Calculated properties

N5Nb3Ti2 [P-6m2, #187] (+1.6% biaxial strain in the (0001) plane) was studied in DFT-LDA, where its electronic DOS in a window of about ±0.2 eV centered on the Fermi energy equals 0.502 states/eV per atom, its strain energy per atom equals 11.25 meV/atom and its average in-plane stress (σ_xx + σ_yy)/2 (tensile > 0) equals 11.22 GPa.
Within GW (G₀W₀@PBE), BaLi2Se2 [I4/mmm, #139] is found to have a computed E_gap of 2.87 eV.
Within GGA-PBEsol, CrNaSe2 [R-3m, #166] is found to have an electron band mass of 0.37 mₑ.
N4Nb2TaZr [P-6m2, #187] was studied in r²SCAN, where its electronic DOS in a window of about ±0.2 eV centered on the Fermi energy equals 0.226 states/eV per atom.
Ge3Si [P-6m2, #187] was studied in GGA-PBE, where its computed E_gap equals 0.18 eV.
orthorhombic LaO3Sc was studied in PW91, where its formation energy from the elements equals -3.76 eV per atom.
rock-salt RbCl [Fm-3m] was studied in HSE06@PBE, where its computed E_gap equals 6.33 eV. As measured, it has a band gap of 8.3 eV.
Within rSCAN, Ca2N [R-3m, #166] is found to have an electronic DOS in a window of about ±0.2 eV centered on the Fermi energy of 0.277 states/eV per atom and an average Fermi velocity of 5.013 10⁵ m/s.
Within MACE-MPA-0 (machine-learned potential), Pd8In3Sn [P-6m2] is found to have a C44 of 13.23 GPa, a Voigt-Reuss-Hill Poisson ratio ν_VRH of 0.405, a longitudinal wave speed c_L in a polycrystal of 3.803 km s⁻¹, an isotropic aggregate V_S of 1.518 km s⁻¹ and a Debye temperature derived from elastic moduli of 198.0 K.
KMgNbO6W [F-43m, #216] was studied in GGA-PBE, where its computed E_gap equals 0.00 eV.
La2O6W [I-42m, #121] (-1% biaxial strain in the (001) plane) was studied in GGA-PBE, where its atomic volume equals 16.7 Å³ per atom. In experiments on unstrained La2O6W (Pmn21), the volume is 15.04 Å³/atom (298 K, diffraction).
K2Li2GeSe4 [Fddd] was studied in r²SCAN, where its ε_s equals 11.6.